First-principles data

Q: What does vdW-DF-C09 give for stannite-type CuMn₂InSe₄ (I-42m)?
A: The calculated minimum vertical band gap is 0.919 eV.

Task: estimate the PBEsol result for fergusonite LuNbO₄ (C2/c) (+4.5% biaxial (001) strain at constant perpendicular cell length).
Answer: calculated minimum vertical band gap 3.704 eV

Q: What does r2SCANh give for monoclinic Al1 As6 In5 (Pm)?
A: The calculated minimum vertical band gap is 0.856 eV.

Q: What does LDA give for Al3B2Sb5 (I-4m2) (-3% biaxial strain in the (001) plane)?
A: The calculated minimum vertical band gap is 0.224 eV.

Q: What does B3LYP give for corundum-type Mg₄Ta₂O₉ (+1.5% (0001) biaxial strain)?
A: The calculated minimum vertical band gap is 6.100 eV.

Task: estimate the HSE06+D3(BJ) result for trigonal Cl2 Mg2 Te1 (P-3m1).
Answer: calculated minimum vertical band gap 2.344 eV and directional harmonic mean hole mass ⟨1/m_h*⟩⁻¹ 0.353 m_e

Q: What does HSE06 give for Ag3CuIn4Te8 (P-4)?
A: The calculated minimum vertical band gap is 0.974 eV.

Task: estimate the HSE06 result for beta-Zn2V2O7 (C2/m) (-4.5% biaxial strain in the (001) plane).
Answer: calculated minimum vertical band gap 3.942 eV and directional harmonic mean hole mass ⟨1/m_h*⟩⁻¹ 2.343 m_e

In the lab, unstrained Al2 O5 Si1 (andalusite, Pnnm) shows a band gap of 9.2 eV (300 K, normal-incidence specular reflectance).
Task: estimate the r2SCAN0 result for orthorhombic Al2 O5 Si1 (Pnnm) ([100], [001] shear strain component = +5.4%).
Answer: calculated minimum vertical band gap 7.901 eV

Q: What does DSH give for K2InH5 (P4/mmm)?
A: The calculated minimum vertical band gap is 3.840 eV.

Task: estimate the PBEsol result for Sr2ScBiO6 (Fm-3m).
Answer: calculated minimum vertical band gap 2.142 eV

Measurements on unstrained O2 Sb1 (Pna21) find a band gap of 3.26 eV (powder, UV-vis absorption at room temperature).
Q: What does GW (G0W0@r2SCAN) give for monoclinic O2 Sb1 (C2/c) (with the lattice vectors of BiO₂)?
A: The calculated minimum vertical band gap is 3.184 eV.

Task: estimate the LDA result for orthorhombic C2 N2 Te2 (P2₁2₁2₁) (at a pressure of 1 GPa).
Answer: calculated minimum vertical band gap 2.042 eV

Task: estimate the HSE12 result for tetragonal Al2 Cu1 P1 Te2 (I-4m2).
Answer: calculated minimum vertical band gap 1.831 eV

Q: What does r²SCAN give for rhombohedral In1 S2 Sc1 (R3m)?
A: The calculated minimum vertical band gap is 1.757 eV.

Task: estimate the HSE06@PBE result for ZnGaAlS4 (I-4) (at 0.5 GPa).
Answer: calculated minimum vertical band gap 4.053 eV

In the lab, Be1 O1 (P63mc) shows a band gap of 10.6 eV.
Q: What does r2SCAN0 give for cubic Be1 O1 (Fm-3m)?
A: The calculated minimum vertical band gap is 12.37 eV.

Measurements on Ga1 S1 (3-layer polytype, R-3m) find a band gap of 2.55 eV (film, room-temperature photoluminescence).
Q: What does HSE06+D3 give for rhombohedral Ga1 S1 (R-3m)?
A: The calculated minimum vertical band gap is 2.679 eV and the directional harmonic mean hole mass ⟨1/m_h*⟩⁻¹ is 0.523 m_e.

Experimentally, unstrained CdO (Fm-3m) has a smallest direct gap of 2.2 eV.
Q: What does HSE06 give for monteponite (CdO) (+1.6% biaxial (001) strain at constant perpendicular cell length) (remark: doubtful)?
A: The calculated minimum vertical band gap is 1.950 eV.

Task: estimate the HSE06 result for Sn3Si7 (Cm).
Answer: calculated minimum vertical band gap 1.048 eV

Task: estimate the PBE0 result for triclinic C₅₄H₅₈Ge₂ (P-1).
Answer: calculated minimum vertical band gap 1.669 eV

Q: What does GW (G0W0@r2SCAN) give for hexagonal Mg4 Nb2 O9 (P6₃/m)?
A: The calculated minimum vertical band gap is 6.278 eV.

Task: estimate the HISS result for rhombohedral As2 Cd1 Cs4 (R-3m).
Answer: calculated minimum vertical band gap 1.588 eV and directional harmonic mean hole mass ⟨1/m_h*⟩⁻¹ 1.299 m_e

Task: estimate the r²SCAN result for tetragonal C4 N4 Ni1 Zn1 (P4₂/mcm) (at a pressure of 9 GPa).
Answer: calculated minimum vertical band gap 2.756 eV

Task: estimate the HSE06+D3 result for orthorhombic C₄H₅NO₃ (P2₁2₁2₁) (at a pressure of 3 GPa).
Answer: calculated minimum vertical band gap 5.713 eV

Task: estimate the GLLB-SC result for monoclinic ZnWO₄ (-1% (010) biaxial strain).
Answer: calculated minimum vertical band gap 4.974 eV

Task: estimate the rVV10 result for triclinic C₆H₁₀Cl₄N₄Pt (P-1) (at a pressure of 1.5 GPa).
Answer: calculated minimum vertical band gap 2.204 eV

Task: estimate the r2SCAN+D3(BJ) result for orthorhombic Br1 C1 N1 (Pmmn) (-0.8% (010) biaxial strain).
Answer: calculated minimum vertical band gap 5.474 eV

Task: estimate the HSE06 result for monoclinic Bi2 Mg1 O4 (C2/m) (at a pressure of 4.5 GPa).
Answer: calculated minimum vertical band gap 3.315 eV and directional harmonic mean hole mass ⟨1/m_h*⟩⁻¹ 0.848 m_e

Q: What does HSE06 give for Ca8Bi3AsO2 (Amm2)?
A: The calculated minimum vertical band gap is 1.924 eV.

Task: estimate the GW (G0W0@PBE) result for ScGaN2 (P3m1) (at 6 GPa).
Answer: calculated minimum vertical band gap 3.353 eV

Measurements on In3Al2P5 (alloy, P63mc) find a band gap of 2.23 eV (nanostructure, 300 K, photoluminescence).
Task: estimate the PBEsol result for In3Al2P5 (R3m) (-2% biaxial strain in the (11-20) plane).
Answer: calculated minimum vertical band gap 1.216 eV